First-principles data

With r2SCAN meta-GGA, we obtain for Th2NiC3 [Immm] a bulk modulus of 167 GPa.
Calculations on ZrTiTe4 [P2/m] with r2SCAN meta-GGA yield a bulk modulus of 20 GPa.
With r2SCAN meta-GGA, we obtain for GdPd2Si2 [I4/mmm] a bulk modulus of 139 GPa.
Calculations on V2OSe2 [I4/mmm] with r2SCAN+rVV10 yield a bulk modulus of 49 GPa.
With DFT (PBE), we obtain for CaBe2Ge2-type SrPt2As2 a bulk modulus of 100 GPa.
Calculations on TiBe2C2 [P-3m1] with r2SCAN+rVV10 yield a bulk modulus of 235 GPa.
With r2SCAN meta-GGA, we obtain for TiNi2B2C [I4/mmm] a bulk modulus of 227 GPa.
With r2SCAN meta-GGA, we obtain for YbIrAs [P-62m] (no spin) a bulk modulus of 140 GPa.
Calculations on ZrTaOsIr [Pmmm] with DFT (PBE) yield a bulk modulus of 220 GPa.
With r2SCAN meta-GGA, we obtain for NaYS2 [C2/m] a bulk modulus of 56 GPa.
With r2SCAN meta-GGA, we obtain for Ca2CrReO6 [Fm-3m] a bulk modulus of 194 GPa.
With r2SCAN meta-GGA, we obtain for La3Ni2Si2B12 [I4/mmm] a bulk modulus of 162 GPa.
With r2SCAN+rVV10, we obtain for GdAlO3 perovskite [Pnma] a bulk modulus of 208 GPa. As measured, it has a bulk modulus of 191 GPa (orthorhombic perovskite, single crystal, single-crystal XRD).
Calculations on Zr3Tl [Pm-3m] with r2SCAN meta-GGA yield a bulk modulus of 101 GPa.
With r2SCAN meta-GGA, we obtain for NiSiO3 [R-3] a bulk modulus of 243 GPa.
Calculations on Gd2Ir5SnSi2 [P4/mbm] with r2SCAN meta-GGA yield a bulk modulus of 188 GPa.
With r2SCAN+rVV10, we obtain for CuMnI3 [C2221] a bulk modulus of 21 GPa.
With r2SCAN+rVV10, we obtain for Be11C4N2 [R-3m] a bulk modulus of 197 GPa.
Calculations on 413 MAX phase AlTi4N3 with DFT (PBE) yield a bulk modulus of 198 GPa. In experiments on it, the bulk modulus is 216 GPa (MAX phase).
With DFT (PBE), we obtain for corundum-type Tm2S3 a bulk modulus of 75 GPa.
Calculations on elpasolite Cs2NaYBr6 with DFT (PBE) yield a bulk modulus of 15 GPa.
Calculations on AgBiS2 [R-3m] with r2SCAN meta-GGA yield a bulk modulus of 68 GPa.
With r2SCAN+rVV10, we obtain for BaGdTh2As4 [Imma] a bulk modulus of 77 GPa.
Calculations on H-phase Ti2AlC with r2SCAN meta-GGA yield a bulk modulus of 147 GPa. As measured, it has a bulk modulus of 139.6 GPa (300 K, resonant ultrasound spectroscopy).